First-principles data

When Pt on the Pd site in cubic PdSe2 (palladium diselenide) in Pa-3 (1 in 8) is calculated with DFT (PBEsol), the a-axis lattice constant is 6.150 Å, the average bond length at the dopant site (6 nearest neighbors) is 2.548 Å and the volume change per atom is -0.144 %.
When Sb on the Sn site in rhombohedral SnSi5C6 in R3 (1 in 4) is calculated with DFT (PBEsol), the a-axis lattice constant is 5.470 Å, the unit cell dimension c is 15.53 Å, the average bond length at the dopant site (4 nearest neighbors) is 2.107 Å and the volume change per atom is 0.113 %.
When Al substituting for Si in NbSiC2 in R3m (1 in 7) is calculated with DFT (PBEsol), the a-axis lattice constant is 3.211 Å, the unit cell dimension c is 16.47 Å, the average bond length at the dopant site (4 nearest neighbors) is 2.051 Å and the volume change per atom is 1.026 %.
We ran DFT (PBE) on tetragonal ZnSe (zinc monoselenide) in I-4m2 (under -1% of biaxial strain in the (001) plane) and found that its a-axis lattice constant is 4.012 Å and its unit cell dimension c is 5.794 Å.
We ran DFT (PBE) on S on the Cl site in orthorhombic TiOHCl in Pmm2 (12.5% S) and found that its a-axis lattice constant is 3.056 Å, its b is 3.061 Å, its unit cell dimension c is 5.525 Å, its average bond length at the dopant site (4 nearest neighbors) is 2.285 Å and its volume change per atom is -0.439 %.
We ran DFT (PBEsol) on tetragonal Ca4In2N in I4_1/amd and found that its a-axis lattice constant is 4.855 Å and its unit cell dimension c is 28.68 Å. Measurements on it find a = 4.911, c = 29.077 Å (powder diffraction).
When Cu on the Ni site in rhombohedral CoNiSi4 in R-3m (1 in 4) is calculated with DFT (PBEsol), the a-axis lattice constant is 3.783 Å, the unit cell dimension c is 18.57 Å, the average bond length at the dopant site (8 nearest neighbors) is 2.382 Å and the volume change per atom is 1.085 %.
We ran DFT (PBEsol) on trigonal Ga3PAsSb in P3m1 and found that its a-axis lattice constant is 4.058 Å, its unit cell dimension c is 9.964 Å, its density is 5.104 g/cc, its ⟨dNN⟩ is 2.438 Å and its closest atom–atom distance is 2.346 Å.
When a substitutional Si impurity in diamond (carbon) (1 in 54) is calculated with DFT (PBEsol), the a-axis lattice constant is 3.589 Å, the average bond length at the dopant site (4 nearest neighbors) is 1.726 Å and the volume change per atom is 3.027 %.
When Ta on the Ti site (site 1 of 2) in orthorhombic ordered Zr0.25Ti0.75O2 in C222 (1 in 9) is calculated with DFT (PBEsol), the a-axis lattice constant is 5.449 Å, the b is 9.851 Å, the unit cell dimension c is 5.455 Å, the average bond length at the dopant site (6 nearest neighbors) is 1.978 Å and the volume change per atom is 1.203 %.
When orthorhombic CoAs (cobalt monoarsenide) in Pnma is calculated with DFT (PBEsol), the a-axis lattice constant is 5.245 Å, the b is 3.426 Å, the unit cell dimension c is 5.729 Å, the density is 8.637 g/cc, the ⟨dNN⟩ is 2.280 Å and the closest atom–atom distance is 2.280 Å. Experimentally, it has a = 5.286, b = 3.488, c = 5.867 Å (diffraction, on the paper's own axes) and a density of 8.22 g/cm³ (orthorhombic, 298 K).
We ran DFT (PBEsol) on Si on the Al site (4-fold site) in orthorhombic BaIn2Al2 in Imm2 (25% Si) and found that its a-axis lattice constant is 4.826 Å, its b is 4.781 Å, its unit cell dimension c is 11.19 Å, its average bond length at the dopant site (4 nearest neighbors) is 2.776 Å and its volume change per atom is -0.701 %.
We ran DFT (PBE) on monoclinic ordered In0.4Al0.6Sb in Cm and found that its a-axis lattice constant is 7.816 Å, its b is 4.515 Å and its unit cell dimension c is 18.61 Å.
We ran DFT (PBE) on Zn on the Cu site (site 2 of 2) in tetragonal Cu2TlInSe4 in I-4 (1 in 8) and found that its a-axis lattice constant is 5.959 Å, its unit cell dimension c is 11.94 Å, its average bond length at the dopant site (4 nearest neighbors) is 2.506 Å and its volume change per atom is 1.452 %.
When gray As in R-3m is calculated with rev-vdW-DF2, the a-axis lattice constant is 3.823 Å, the unit cell dimension c is 10.39 Å, the density is 5.676 g/cc, the ⟨dNN⟩ is 2.558 Å and the average spacing between adjacent layers is 3.463 Å. Measurements on it find a = 3.768, c = 10.574 Å (arsenic type) and a density of 5.727 g/cm³ (grey, 298 K).
We ran DFT (PBE) on Li2ZnOSe in P4/mmm and found that its a-axis lattice constant is 3.977 Å and its unit cell dimension c is 4.069 Å.
When Fe on the Cu site in orthorhombic TiCuAl4 in Cmmm (1 in 4) is calculated with DFT (PBEsol), the a-axis lattice constant is 8.907 Å, the b is 11.06 Å, the unit cell dimension c is 4.313 Å, the average bond length at the dopant site (10 nearest neighbors) is 2.563 Å and the volume change per atom is -1.228 %.
We ran DFT (PBEsol) on monoclinic TiIrSi2 in P2_1/m and found that its a-axis lattice constant is 4.643 Å, its b is 3.992 Å, its unit cell dimension c is 6.105 Å, its density is 8.816 g/cc, its ⟨dNN⟩ is 2.426 Å and its conventional unit cell angle β is 99.48 degrees.
When fluorite magnesium difluoride is calculated with DFT (PBE), the a-axis lattice constant is 4.985 Å, the density is 3.341 g/cc, the ⟨dNN⟩ is 2.158 Å and the Mg–neighbour distance averaged over the 8 closest atoms is 2.158 Å. When MgF2 (P42/mnm) is measured, the density is 3.18 g/cm³ (Irtran 1).
We ran DFT (PBEsol) on N on the C site in tetragonal Si2CGe in P-4m2 (1 in 8) and found that its a-axis lattice constant is 3.452 Å, its unit cell dimension c is 5.008 Å, its average bond length at the dopant site (4 nearest neighbors) is 1.993 Å and its volume change per atom is 0.161 %.
We ran DFT (PBEsol) on Ge on the In site (next to 1 Bi and 3 Sb) in trigonal In3SbBi2 in P3m1 (16.7% Ge) and found that its a-axis lattice constant is 4.721 Å, its unit cell dimension c is 11.23 Å, its average bond length at the dopant site (4 nearest neighbors) is 2.775 Å and its volume change per atom is -1.749 %.
We ran DFT (PBEsol) on Ga on the Si site in orthorhombic platinum monosilicide in Pnma (1 in 16) and found that its a-axis lattice constant is 5.575 Å, its b is 3.608 Å, its unit cell dimension c is 5.938 Å, its average bond length at the dopant site (8 nearest neighbors) is 2.649 Å and its volume change per atom is 0.293 %.
When monoclinic ordered Ge0.75Si0.25O2 in C2/m is calculated with DFT (PBEsol), the a-axis lattice constant is 8.739 Å, the b is 5.690 Å and the unit cell dimension c is 4.385 Å.
We ran DFT (PBE) on Ge on the Si site in FeB-type titanium monosilicide (1 in 16) and found that its a-axis lattice constant is 6.549 Å, its b is 3.653 Å, its unit cell dimension c is 5.016 Å, its average bond length at the dopant site (9 nearest neighbors) is 2.617 Å and its volume change per atom is 0.523 %.